When GaK2NaP2 (space group No. 72) (ε = +3% along [010], all other strain components zero) is calculated with revPBE, the electron effective mass is 0.18 m₀.
When β-NaFeO2-type GeN2Zn (under biaxial strain of -3% in the (001) plane) is calculated with PBEsol, the unit cell dimension a is 5.295 angstrom, the lattice parameter b is 6.228 angstrom, the lattice parameter c is 5.281 angstrom, the density ρ is 6.333 g/cm^3, the average nearest-neighbor distance is 1.879 angstrom and the shortest center-to-vertex distance in the Zn coordination polyhedron is 1.977 angstrom. As measured, GeN2Zn (ordered orthorhombic, wurtzite-derived, Pna21) has a = 6.44, b = 5.467, c = 5.191 Å (Pna21 setting, x-ray diffraction, on the paper's own axes).
When BrF3 (space group No. 36) (under biaxial strain of -0.5% in the (001) plane) is calculated with MACE-MPA-0+D3(BJ) (machine-learned potential), the mean atomic volume is 17.6 Å³/atom. In experiments on unstrained BrF3 (Cmc21), the volume is 16.07 Å³/atom (diffraction).
When β-Ge3N4 (space group No. 176) (under biaxial strain of +1% in the (0001) plane) is calculated with PBEsol, the perpendicular strain ε⊥ along the (0001) normal is -0.438 %.
We ran TPSS on O8TiV2W (space group No. 10) (at 8 gigapascals) and found that its magnetization M is 0.28 μ_B/atom.
We ran SevenNet-l3i5 (machine-learned potential) on FeNi5 (space group No. 164) and found that its mean atomic volume is 10.9 Å³/atom.
When AsGa3P2 (space group No. 44) (+2.4% uniaxial strain parallel to [001]) is calculated with PBE, the hole conductivity effective mass (directional harmonic mean) is 0.137 m₀, the total energy per atom referenced to zero strain is 3.324 meV atom⁻¹ and the uniaxial stress (+ tensile, − compressive) is 2.162 GPa.
When alpha-O5V2 (at 1 gigapascals) is calculated with HSE03, the computed band-gap energy is 2.94 eV. Experiment gives O5V2 (Pmmn) at ambient pressure a band gap of 2.1 eV.
When Ge3C (space group P3m1) is calculated with PET-OMAD-S (machine-learned potential), the Hill-averaged shear modulus GH is 30.49 GPa, the polycrystalline Young's modulus (Hill) is 82.67 GPa, the elastic constant C11 is 143.4 GPa, the elastic constant C12 is 49.73 GPa, the elastic constant C13 is 74.28 GPa and the elastic constant C33 is 194.1 GPa.
We ran PBEsol on a 2D sheet of Br2Co (ε = +2.4% along the shortest lattice translation, zero transverse strain) and found that its work function Φ is 5.73 eV.
We ran PBEsol on Al3As2Sb (space group P3m1) and found that its mean atomic volume is 25.0 Å³/atom.
We ran GFN1-xTB (tight binding) on C6Si5Sn (space group No. 156) (-2% uniaxial strain parallel to [1-100]) and found that its computed band-gap energy is 1.82 eV.
We ran PBE on NbO5Ta (space group No. 26) and found that its unit cell dimension a is 3.592 angstrom, its lattice parameter b is 5.728 angstrom, its lattice parameter c is 12.08 angstrom, its density ρ is 4.728 g/cm^3 and its average nearest-neighbor distance is 1.865 angstrom.
We ran EAM (force field) on CoNi2Cu (space group R3m) (+2.4% uniaxial strain along [11-20], other dimensions held) and found that its total energy per atom referenced to zero strain is 5.167 meV atom⁻¹ and its uniaxial stress (+ tensile, − compressive) is 5.825 GPa.
We ran PBE on HAlO2 (space group Pmn21) and found that its unit cell dimension a is 2.862 angstrom, its lattice parameter b is 4.256 angstrom, its lattice parameter c is 4.765 angstrom, its density ρ is 3.432 g/cm^3 and its average nearest-neighbor distance is 1.369 angstrom. In the lab, it shows a = 2.832, b = 4.224, c = 4.713 Å (diffraction, on the paper's own axes) and a density of 3.533 g/cm³ (δ).
When α-Ga4GeO8 (space group C2/m) is calculated with PET-MAD-S 1.6 (machine-learned potential), the mean atomic volume is 10.9 Å³/atom. Experiment gives it a volume of 10.84 Å³/atom (diffraction).
We ran HSE06@PBE on Cd3Hf2SnO9 (space group P3m1) (on the lattice of Pb3Hf2SnO9) and found that its computed minimum vertical band gap is 1.877 eV.
When AuPb4PdSb4 (space group No. 21) (in the PdAuSn4Sb4 lattice) is calculated with PBEsol, the density of electronic states g(E) within roughly 0.2 eV on either side of the Fermi level is 0.475 states/eV per atom.
When HfN2Ta (space group No. 187) is calculated with PBEsol, the density ρ is 14.51 g/cm^3, the average nearest-neighbor distance is 2.228 angstrom, the unit cell dimension a is 2.984 angstrom, the lattice parameter c is 5.752 angstrom and the mean Ta-site bond distance (CN = 6) is 2.212 angstrom.
When Co6MoTi (space group No. 187) (under biaxial strain of +1.2% in the (0001) plane) is calculated with EAM (force field), the mean atomic volume is 12.6 Å³/atom.
When AgNaO4 (space group No. 10) is calculated with PBEsol, the mean atomic volume is 12.1 Å³/atom.
When hexagonal La2O3 (under biaxial strain of +1.5% in the (0001) plane) is calculated with PET-OMAD-S (machine-learned potential) (remark: doubtful: it relaxed to a cell whose proportions differ from the given one's by over 8%), the mean atomic volume is 16.1 Å³/atom. Measurements on unstrained La2O3 (Ia-3) find a volume of 18.62 Å³/atom (diffraction).
When SrCaZr2O6 (space group Imm2) is calculated with PBEsol (remark: doubtful: it includes the strain energy of another functional's geometry), the ΔE relative to P4/mmm is -102.8 meV atom⁻¹.
We ran PBEsol on HgMnTe2 (space group No. 115) (remark: not the ground state; doubtful) and found that its density of electronic states g(E) within roughly 0.2 eV on either side of the Fermi level is 0.151 states/eV per atom and its spin polarization around the Fermi energy is -1.25 %.
When CuInW2O8 (space group P2) (+1% uniaxial strain along [001]) is calculated with PBEsol, the unit cell dimension a is 4.760 angstrom, the lattice parameter b is 5.767 angstrom, the lattice parameter c is 5.036 angstrom, the density ρ is 8.099 g/cm^3, the average nearest-neighbor distance is 1.902 angstrom and the shortest center-to-vertex distance in the Cu coordination polyhedron is 2.073 angstrom.
When a 2D sheet of SnTaTe4 (ε_biax = +3% in plane) is calculated with PBE, the work function Φ is 5.23 eV.
When ordered Sc0.6In0.4N (space group No. 139) (ε_biax = -3% in the (001) plane, all other strains zero) is calculated with PET-OMat-S (machine-learned potential), the total energy per atom referenced to zero strain is 32.44 meV atom⁻¹ and the half-trace of the in-plane stress tensor (compression negative) is -15.60 GPa.
We ran GLLB-SC on a 2D sheet of Ga3SSeTe (ε_biax = +3% in plane) and found that its electron effective mass is 0.19 m₀.
We ran PBEsol on a 2D sheet of Se3TeTiW and found that its computed band-gap energy is 0.00 eV.
We ran PBE on CoGe3HfSc2 (space group No. 62) and found that its formation energy is -0.69 eV atom⁻¹.
When NbO6Pb2Ru (space group No. 123) is calculated with SevenNet-0 (machine-learned potential), the mean atomic volume is 13.4 Å³/atom.
When orthorhombic GeNi (under biaxial strain of +0.75% in the (001) plane) is calculated with PBE, the unit cell dimension a is 5.434 angstrom, the lattice parameter b is 3.504 angstrom, the lattice parameter c is 5.797 angstrom, the density ρ is 7.903 g/cm^3, the average nearest-neighbor distance is 2.358 angstrom and the shortest center-to-vertex distance in the Ge coordination polyhedron is 2.358 angstrom. In the lab, GeNi (Pnma) shows a = 5.4, b = 3.45, c = 5.85 Å (powder, X-ray diffraction, on the paper's own axes).